According to HSEsol, rock-salt magnesium sulfide has a calculated min. direct gap of 4.91 eV.
According to HSEsol, tetragonal potassium azide has a calculated min. direct gap of 5.53 eV.
When ZnMoO4 (P-1) is measured, the optical gap is 3.96 eV (roughly, as the cut-off of a 2 mm thickness, at an unstated temperature, by optical transmission, on a single crystal). At the r2SCAN+D4 level, triclinic zinc molybdate shows a calculated min. direct gap of 3.98 eV.
Measurements on Tm2CdS4 (Fd-3m) find an optical gap of 2.4 eV (spinel, approximate, optical absorption). According to B3LYP, Tm2CdS4 thiospinel (remark: 4f levels left out) has a calculated min. direct gap of 2.51 eV.